Simulation summary

GGA-PBE run on AuAgGa4 (space group Pmn21) (remark: doubtful: it includes the strain energy of another functional's geometry) finished: heat of formation = 0.0 eV per atom
HSE06@PBE run on Ba2CaMoO6 (space group Fm-3m) finished: calculated smallest direct gap = 4.016 eV
DFT-LDA run on HfZr₄S₁₀ (space group R-3m, No. 166) finished: DOS near E_F (about ±0.4 eV) = 0.252 states/eV per atom
GGA-PBEsol run on MoP (space group P6₃/mmc, No. 194), +3% biaxial strain parallel to (0001), zero out-of-plane strain (remark: without LO-TO splitting) finished: ω_max(Γ) = 425 cm^-1 [experiment: unstrained MoP (P-6m2): highest zone-centre phonon 409 cm⁻¹ (single crystal, Raman at room temperature)]
GGA-PBE run on ZrHf₃Si₄ (space group Pm, No. 6), (001) biaxial strain, ε = +1.2% finished: DOS near E_F (about ±0.2 eV) = 0.233 states/eV per atom, energy relative to the unstrained structure = 4.140 meV/atom, average in-plane normal stress (+ tensile, − compressive) = 3.177 GPa
r2SCAN meta-GGA run on GaSb (space group I-4m2, No. 119), at a pressure of 1 GPa finished: relative change in volume ΔV/V_0 = -1.546 %
SevenNet-l3i5 (machine-learned potential) run on MgZn₃HfO₆ (space group R3m, No. 160) finished: elastic constant C44 = 47.49 GPa
GGA-PBEsol run on Cs₃CdBr₅ (space group I4/mcm, No. 140) finished: heat of formation = -1.6 eV per atom
GGA-PBEsol run on TaNbSe5 (space group P2/m) finished: volume = 28 Å^3/atom
LAK run on tetragonal BaO₂ (space group I4/mmm, No. 139), strained +3.6% in shear between [001] and [100] finished: electron band mass = 0.58 mₑ
GGA-PBEsol run on BaSr₂Ti₃O₉ (space group P-3m1, No. 164), (0001) biaxial strain, ε = +1% (remark: doubtful: the result may have an error that comes from the set-up or the analysis) finished: electron band mass = 0.55 mₑ
GGA-PBE run on ZnCdTe₂ (space group P3m1, No. 156), -2.25% strain along [11-20], no Poisson relaxation finished: mean nearest-neighbour distance = 2.732 Å, shortest Zn nearest-neighbour distance = 2.666 Å, longest Zn–X distance (X = first-shell neighbor) = 2.724 Å
GGA-PBE run on CoCu3AgCd3 (space group P4mm) (remark: not the ground state) finished: volume = 16 Å^3/atom
PET-OMAD-S (machine-learned potential) run on NbW3 (space group P4/mmm), +4.5% shear strain between [100] and [001] finished: energy relative to the unstrained structure = 9.885 meV/atom, shear stress σ_s = 4.404 GPa
r²SCAN+D3(BJ) run on monoclinic TaTe₂ (space group C2/m, No. 12), -1.5% biaxial strain parallel to (001), zero out-of-plane strain finished: DOS near E_F (about ±0.2 eV) = 0.335 states/eV per atom, energy relative to the unstrained structure = 4.238 meV/atom, average in-plane normal stress (+ tensile, − compressive) = -1.776 GPa
DFT-LDA run on MgCd3O4 (space group P3m1), +1% uniaxial strain along [0001] finished: volume = 15 Å^3/atom
r2SCAN meta-GGA run on Li₂BiNbO₆ (space group R-3, No. 148) finished: directional harmonic mean hole mass ⟨1/m_h*⟩⁻¹ = 2.117 mₑ
optB88-vdW run on C54 TiSi2 (space group Fddd), -0.75% uniaxial strain along [100] finished: volume = 14 Å^3/atom [experiment: unstrained TiSi2 (Fddd): volume 14.14 Å³/atom (diffraction)]
GGA-PBE run on TaNbV₂O₁₀ (space group Pm, No. 6) finished: a = 4.018 Å, b-axis length = 3.743 Å, cell length c = 12.47 Å, mass per unit volume = 4.744 g/cc, mean nearest-neighbour distance = 1.784 Å, β (conventional cell) = 90.01 °
SCAN run on In₅Al₃N₈ (space group C2/m, No. 12), (010) biaxial strain, ε = +0.5% finished: directional harmonic mean hole mass ⟨1/m_h*⟩⁻¹ = 0.689 mₑ
PET-OMat-S (machine-learned potential) run on InGa2As3 (space group Imm2), on the lattice of InGa2P3 finished: G_H = 28.84 GPa, isotropic Young's modulus in the Voigt–Reuss–Hill (VRH) scheme = 78.66 GPa, ν (Hill average) = 0.364, longitudinal acoustic velocity (polycrystalline average) = 4.790 km/s, polycrystalline transverse sound velocity = 2.217 km/s, Debye characteristic temperature from elastic data = 263.0 K
PET-OMat-S (machine-learned potential) run on ZrWC (space group P3m1, No. 156) (remark: without LO-TO splitting) finished: ω_max(Γ) = 607 cm^-1
PET-OMAD-S (machine-learned potential) run on NaBiS₂ (space group R-3m, No. 166) finished: volume = 23 Å^3/atom
GGA-PBE run on Zn₅SSe₃Te (space group Imm2, No. 44), (001) biaxial strain, ε = -0.8% finished: volume = 24 Å^3/atom
GGA-PBE run on TaNb2CN2 (space group P-6m2) finished: DOS near E_F (about ±0.2 eV) = 0.406 states/eV per atom
DFT-LDA run on Ir6Li6Zn2SnGe (space group Fmm2) finished: heat of formation = -0.3 eV per atom
GGA-PBEsol run on WS₃ (space group P4/nmm, No. 129) finished: frequency of the lowest Γ-point optical mode (negative values denote imaginary frequencies) = -90.51 cm^-1
GGA-PBE run on In4P2AsSb (space group R3m), +1.6% biaxial strain in the (0001) plane, other dimensions held finished: mean nearest-neighbour distance = 2.656 Å, shortest Sb nearest-neighbour distance = 2.800 Å, longest Sb–X distance (X = first-shell neighbor) = 2.884 Å
Vashishta (force field) run on coesite (SiO₂), (001) biaxial strain, ε = -3% finished: frequency of the lowest Γ-point optical mode (negative values denote imaginary frequencies) = 82.07 cm^-1
GGA-PBE run on CrAl₂B₆ (space group R-3m, No. 166) finished: volume = 8 Å^3/atom
PBE+D4 run on ZnCdSeTe (space group Pmm2, No. 25) finished: volume = 29 Å^3/atom
GGA-PBEsol run on HfSi₂N₄ (space group P2₁/m, No. 11) finished: volume = 12 Å^3/atom